DFT results

marcasite FeTe2 (Pnnm) by vdW-DF2 → computed band gap Eg 0.11 eV; vs measured: band gap 0.92 eV (marcasite, polycrystal, thermal gap, from data above 600 K)
2H-SnS2 (P-3m1) by r2SCANh → computed band gap Eg 2.49 eV; vs measured: band gap 2.22 eV (single crystal, n-type, grown by chlorine vapor transport)
monoclinic GdCd4O(BO3)3 (Cm), structure relaxed at the r²SCAN level by B3LYP → computed band gap Eg 4.05 eV
rhombohedral LiCa3OsO6 (R-3c) by HSE06+D3 → computed band gap Eg 2.66 eV
Pd3P2S8 (P-3m1), on the r2SCAN+rVV10 structure by HSE06 with spin-orbit coupling → computed band gap Eg 2.54 eV; vs measured: band gap 2.2 eV
α-BaZn2As2 (Pnma), on the r2SCAN structure by HSE06 → computed band gap Eg 0.78 eV; vs measured: BaZn2As2 (tetragonal ThCr2Si2-type (beta), I4/mmm): band gap 0.23 eV (ceramic, four-probe dc conductivity)
Cd4As2Br3 (Pa-3) by B3LYP → computed band gap Eg 1.93 eV
rhombohedral Na3Sn2ClF6 (R-3c), structure relaxed at the r²SCAN level by CAM-B3LYP → computed band gap Eg 7.14 eV; vs measured: optical gap 3.88 eV (UV-vis-NIR diffuse reflectance edge)
monoclinic AsSeI (P21/c), geometry: r2SCAN-rVV10 by LC-ωPBE → computed band gap Eg 6.56 eV
trigonal Cs3Sb2Br9 (P-3m1), geometry: r2SCAN-rVV10 by QSGW → computed band gap Eg 3.77 eV; vs measured: optical gap 2.52 eV (powder, absorption edge)
La2S3 (Pnma) by B3LYP → computed band gap Eg 2.38 eV; vs measured: La2S3 (phase not stated): band gap 2.8 eV
hexagonal Hg3AsS4Cl (P63mc), structure relaxed at the r²SCAN level by HSE06 → computed band gap Eg 2.33 eV; vs measured: band gap 2.41 eV (optical absorption)